1. SnCdTeSe (C2, no. 5): DFT-PBE density ρ 6.329 g/cm³, average nearest-neighbour interatomic distance 2.886 angstrom, unit cell dimension a 8.700 angstrom, b-axis length 8.758 angstrom, length of lattice vector c 7.428 angstrom, conventional-cell β 125.7 °
2. β-NiZn (Pm$\bar{3}$m, no. 221): DFT-PBE density ρ 8.548 g/cm³, average nearest-neighbour interatomic distance 2.502 angstrom, unit cell dimension a 2.889 angstrom, average of the 8 shortest interatomic distances from the Zn site 2.502 angstrom [measured: a = 2.91 Å (CsCl type)]
3. CsCl-type MgAg, uniaxial strain ∥ [110]: -1.5%: DFT-PBE density ρ 5.963 g/cm³, average nearest-neighbour interatomic distance 2.868 angstrom, shortest bond length from Mg to its first coordination sphere 2.868 angstrom, longest Mg bond length in the first coordination shell 2.894 angstrom, mean strain normal to the load axis 0.422 % [measured: unstrained MgAg (beta', Pm-3m): density 6.111 g/cm³ (single crystal, 77 K)]
4. indium gallium arsenide In$_5$GaAs$_6$ (P31m, no. 157): DFT-r2SCAN density ρ 5.512 g/cm³, average nearest-neighbour interatomic distance 2.564 angstrom, unit cell dimension a 7.372 angstrom, length of lattice vector c 6.998 angstrom, average of the 4 shortest interatomic distances from the As site 2.614 angstrom
5. Mg$_6$BSi$_2$ (P$\bar{6}$2m, no. 189): DFT-PBE density ρ 2.203 g/cm³, average nearest-neighbour interatomic distance 2.638 angstrom, unit cell dimension a 7.066 angstrom, length of lattice vector c 3.710 angstrom, Mg-site bond distance averaged over the first neighbor shell 2.907 angstrom
6. PtCdSeTe (P4/mmm, no. 123): DFT-r2SCAN density ρ 9.592 g/cm³, average nearest-neighbour interatomic distance 2.790 angstrom, unit cell dimension a 3.945 angstrom, length of lattice vector c 5.718 angstrom, average of the 6 shortest interatomic distances from the Cd site 2.813 angstrom
7. cubic BaTiO3 (Pm-3m), -2% uniaxial strain along [001]: DFT (LDA) density ρ 6.334 g/cm³, average nearest-neighbour interatomic distance 2.124 angstrom, shortest bond length from Ba to its first coordination sphere 2.774 angstrom, longest Ba bond length in the first coordination shell 2.809 angstrom, mean strain normal to the load axis 0.536 % [measured: unstrained BaTiO3 (cubic, Pm-3m): density 6.02 g/cm³]
8. cubic SbNa$_3$: DFT-r2SCAN density ρ 3.062 g/cm³, average nearest-neighbour interatomic distance 3.227 angstrom, unit cell dimension a 7.451 angstrom, average of the 8 shortest interatomic distances from the Na site 3.227 angstrom [measured: SbNa3 (Na3As type, P63/mmc): density 2.67 g/cm³]
9. indium aluminum antimonide InAlSb$_2$ (Ima2, no. 46): DFT-PBEsol density ρ 5.022 g/cm³, average nearest-neighbour interatomic distance 2.708 angstrom, unit cell dimension a 8.966 angstrom, b-axis length 8.966 angstrom, length of lattice vector c 12.68 angstrom
10. GeTiO4 (Pmn21): DFT (LDA) density ρ 5.282 g/cm³, average nearest-neighbour interatomic distance 1.891 angstrom, unit cell dimension a 2.892 angstrom, b-axis length 8.964 angstrom, length of lattice vector c 4.476 angstrom, average of the 6 shortest interatomic distances from the Ti site 1.936 angstrom
11. YScN2 (Cm): DFT-PBEsol density ρ 5.270 g/cm³, average nearest-neighbour interatomic distance 2.287 angstrom, unit cell dimension a 11.45 angstrom, b-axis length 6.614 angstrom, length of lattice vector c 5.718 angstrom, conventional-cell β 109.5 °
12. Zr$_3$Co$_3$Ge$_2$Si (P$\bar{6}$, no. 174): DFT-PBEsol density ρ 7.775 g/cm³, average nearest-neighbour interatomic distance 2.516 angstrom, unit cell dimension a 6.317 angstrom, length of lattice vector c 3.855 angstrom, average of the 15 shortest interatomic distances from the Zr site 2.956 angstrom
13. Hg-Bi compound Hg$_3$Bi$_2$ (Pn$\bar{3}$m, no. 224): DFT-PBEsol density ρ 10.13 g/cm³, average nearest-neighbour interatomic distance 3.006 angstrom, unit cell dimension a 6.941 angstrom, average of the 4 shortest interatomic distances from the Hg site 3.006 angstrom
14. Cs2KInI6 (Fm-3m), +1.2% biaxial strain in the (001) plane: DFT-r2SCAN density ρ 3.940 g/cm³, average nearest-neighbour interatomic distance 3.266 angstrom, shortest bond length from K to its first coordination sphere 3.320 angstrom, longest K bond length in the first coordination shell 3.386 angstrom, strain component in the direction normal to (001) -0.413 %
15. CsAgF2 (P4/mmm): DFT-PBE density ρ 5.137 g/cm³, average nearest-neighbour interatomic distance 2.787 angstrom, unit cell dimension a 4.021 angstrom, length of lattice vector c 5.574 angstrom, average of the 6 shortest interatomic distances from the Ag site 2.824 angstrom
16. WSnSe$_2$Te$_2$ (P3m1, no. 156): rVV10 density ρ 7.319 g/cm³, average nearest-neighbour interatomic distance 2.810 angstrom, unit cell dimension a 3.597 angstrom, length of lattice vector c 14.49 angstrom, average of the 6 shortest interatomic distances from the Sn site 3.073 angstrom
17. CuAlCl$_4$ (cuprous tetrachloroaluminate) (P2/m, no. 10): PBE+D3(BJ) density ρ 3.091 g/cm³, average nearest-neighbour interatomic distance 2.349 angstrom, unit cell dimension a 5.769 angstrom, b-axis length 3.463 angstrom, length of lattice vector c 6.251 angstrom, conventional-cell β 92.08 °
18. Zr$_2$CAl MAX phase (P6$_3$/mmc, no. 194): DFT-r2SCAN density ρ 5.285 g/cm³, average nearest-neighbour interatomic distance 2.486 angstrom, unit cell dimension a 3.319 angstrom, length of lattice vector c 14.59 angstrom, average of the 12 shortest interatomic distances from the Al site 3.188 angstrom [measured: density 5.3 g/cm³ (theoretical density from lattice parameters), a = 3.323, c = 14.57 Å (powder XRD)]
19. Na$_2$FI (R$\bar{3}$m, no. 166): DFT-PBEsol density ρ 3.620 g/cm³, average nearest-neighbour interatomic distance 2.700 angstrom, unit cell dimension a 3.956 angstrom, length of lattice vector c 19.48 angstrom, average of the 6 shortest interatomic distances from the I site 3.073 angstrom
20. Ni-Ru compound NiRu (Pmm2, no. 25): DFT-PBEsol density ρ 11.10 g/cm³, average nearest-neighbour interatomic distance 2.498 angstrom, unit cell dimension a 2.609 angstrom, b-axis length 3.606 angstrom, length of lattice vector c 7.620 angstrom, average of the 12 shortest interatomic distances from the Ru site 2.572 angstrom
21. molybdenum zirconium titanium nitride Mo$_2$Zr$_2$TiN$_5$ (R$\bar{3}$m, no. 166): DFT-PBEsol density ρ 7.822 g/cm³, average nearest-neighbour interatomic distance 2.170 angstrom, unit cell dimension a 3.099 angstrom, length of lattice vector c 37.70 angstrom, average of the 6 shortest interatomic distances from the Mo site 2.174 angstrom
22. ZnIn$_2$Se$_4$ (zinc indium selenide) (Ama2, no. 40): DFT-PBEsol density ρ 5.488 g/cm³, average nearest-neighbour interatomic distance 2.515 angstrom, unit cell dimension a 8.033 angstrom, b-axis length 8.017 angstrom, length of lattice vector c 11.48 angstrom [measured: ZnIn2Se4 (defect chalcopyrite, I-4): density 5.44 g/cm³]
23. GeIn2S2Te2 (I-4m2): DFT-PBEsol density ρ 5.942 g/cm³, average nearest-neighbour interatomic distance 2.661 angstrom, unit cell dimension a 5.830 angstrom, length of lattice vector c 10.22 angstrom, average of the 6 shortest interatomic distances from the In site 2.854 angstrom
24. Sn$_2$SiC (Cm, no. 8): DFT-r2SCAN density ρ 5.551 g/cm³, average nearest-neighbour interatomic distance 2.206 angstrom, unit cell dimension a 12.45 angstrom, b-axis length 3.827 angstrom, length of lattice vector c 7.033 angstrom, conventional-cell β 97.73 °